We ran r2SCAN+rVV10 on TlPO₃ [P2₁, No. 4] and found that its density is 5.85 g/cm³, its energy above competing phases is 18 meV/atom and its cohesive energy is 4.88 eV/atom.
We ran r2SCAN+rVV10 on the (100) face of hafnon (HfSiO₄) and found that its ionization potential is 7.81 eV.
We ran r2SCAN meta-GGA on Na₃Al₂(PO₄)₃ [C2/c, No. 15] and found that its density is 3.08 g/cm³, its energy above competing phases is 2 meV/atom and its cohesive energy is 5.43 eV/atom.
When Rb₂BaW₂O₈ [R3̄m, No. 166] is calculated with r2SCAN meta-GGA, the energy of formation is -2.60 eV per atom.
We ran HSE (32% exact exchange) on carbon-doped Al₄₃Ga₃In₂N₄₈ subjected to +2% strain and found that its energy over the unstrained binaries is 36 meV per cation.
When Li₂P₂S₆ [C2/m, No. 12] is calculated with r2SCAN+D4, the density is 2.17 g/cm³ and the energy above competing phases is 16 meV/atom.
When Ba₃AgSbO₆ [R3̄c, No. 167] is calculated with r2SCAN meta-GGA, the volume is 16.8 Å³ per atom.
We ran learned potential, on a structure that it relaxed and DFT didn't on a δ-Ni₃Sb(001) slab and found that its adsorption energy of C by a learned potential, which relaxed the structure is 2.02 eV, its adsorption energy of O by a learned potential, which relaxed the structure is 0.60 eV and its adsorption energy of C less that of O by a learned potential, which relaxed the structure is 1.41 eV.
We ran PET-MAD (on structures that it relaxed, not DFT) on the (210) surface of NbNiGe [Pnma] and found that its barrier to splitting gaseous H2 by a learned potential, which relaxed the structures is 0.00 eV and its barrier to splitting adsorbed H2 by a learned potential, which relaxed the structures is 0.19 eV.
When LiBeN [R3̄m, No. 166] is calculated with r2SCAN meta-GGA, the energy of formation is -0.97 eV per atom.
We ran r2SCAN meta-GGA on Si: the Si(001) surface with 4 Cl added and 2 Si removed, structure 72a804 and found that its energy from the start is -0.92 eV.
We ran r2SCAN meta-GGA on Er2Ni2I [P63/mmc] and found that its density is 8.56 g/cm³, its energy above competing phases is 36 meV/atom and its states at Fermi level is 0.73 per eV per atom.
We ran r2SCAN+rVV10 on a BaSi(010) slab [Cmcm, No. 63] and found that its work function is 1.74 eV.
When CuAl₇As₈ [F4̄3m, No. 216] is calculated with r2SCAN meta-GGA, the volume is 22.6 Å³ per atom.
When hydrogen in copper with 1000 ppm of scandium at +1.5 GPa and 136°C is calculated with VASP (PBEsol) (remark: positive pressure is hydrostatic tension), the migration barrier is 0.399 eV, the trap's binding energy is 0.0586 eV and the log10 of the apparent D in m²/s is -11.26.
We ran r2SCAN meta-GGA on CaLuPd₂ [P4/mmm, No. 123] and found that its density is 8.54 g/cm³, its energy above competing phases is 19 meV/atom, its cohesive energy is 4.47 eV/atom and its states at Fermi level is 0.44 per eV per atom.
When ZnTe:As (10% CdTe, [As] = 10^20.2 cm⁻³, growth temperature 1000 °C, anion share 0.2) is calculated with our DFT code (r2SCAN), the log10 of the holes per cm³ is 20.20 and the log10 of the compensating charge per cm³ is 16.59.
When a surface of H₂P-Si-Si-F dimer units is calculated with DFT (PBE), the strain and crowding energy is 0.06 eV per dimer and the ionisation energy is 5.29 eV.
When Ba₂MgZn₂ [P4/mbm, No. 127] is calculated with DFT (PBEsol), the net moment is 0.00 μB per atom.
We ran r2SCAN+rVV10 on RaAuSb [P6₃/mmc, No. 194] and found that its net moment is 0.00 μB per atom.
When rock-salt CaSe [Fm-3m] is calculated with r2SCAN+rVV10, the net moment is 0.00 μB per atom.
When PaO(PO₄) [C2/c, No. 15] is calculated with r2SCAN meta-GGA, the density is 5.14 g/cm³, the energy above competing phases is -128 meV/atom and the cohesive energy is 6.58 eV/atom.
When delta-TaN [Fm3̄m, No. 225] is calculated with r2SCAN+rVV10, the energy of formation is -1.05 eV per atom. Experimentally, TaN (hexagonal) has a formation enthalpy of -251 kJ/mol (298 K).
We ran r2SCAN meta-GGA on La₂Ir₃Ga [R3̄m, No. 166] and found that its volume is 19.1 Å³ per atom.
When K₂Rh₅B₄ [Fmmm, No. 69] is calculated with r2SCAN meta-GGA, the net moment is 0.00 μB per atom.
We ran r2SCAN meta-GGA on K₂MoO₄ [P2₁/c, No. 14] and found that its energy of formation is -2.27 eV per atom. In experiments on K2MoO4 (C2/m), the formation enthalpy is -1498.7 kJ/mol, or -2.219 eV/atom (298 K).
When a H interstitial in Ca₃Sb₂ [Pnma, No. 62] is calculated with r2SCAN, against HSE06's band edges, the interstitial hydrogen's acceptor level above the valence-band top is 0.34 eV and the defect's deepest level, from the nearer band edge is 0.34 eV.
We ran r2SCAN meta-GGA on LaPdGe [P4/nmm, No. 129] and found that its energy of formation is -0.86 eV per atom.
We ran r2SCAN+rVV10 on LN-type ZnSnO₃ and found that its density is 6.91 g/cm³, its energy above competing phases is 23 meV/atom and its cohesive energy is 4.55 eV/atom.
When BaIBr [Pnma, No. 62] is calculated with r2SCAN+rVV10, the energy of formation is -2.37 eV per atom.
When AlGaN with 47% Al content doped with 10^19.1 cm⁻³ of silicon and grown at 1300 °C under Δμ(N) = −1.1 eV is calculated with HSE (32% exact exchange) defect energies with charge neutrality, the log10 of the free electrons per cm³ is 19.04, the log10 of the cation vacancies per cm³, bound ones included is 17.73 and the supersaturation of the donor is 0.287 eV.
When C15 ScIr₂ [Fd3̄m, No. 227] is calculated with DFT (PBE), the volume is 16.9 Å³ per atom. In the lab, it shows a volume of 16.53 Å³/atom (diffraction).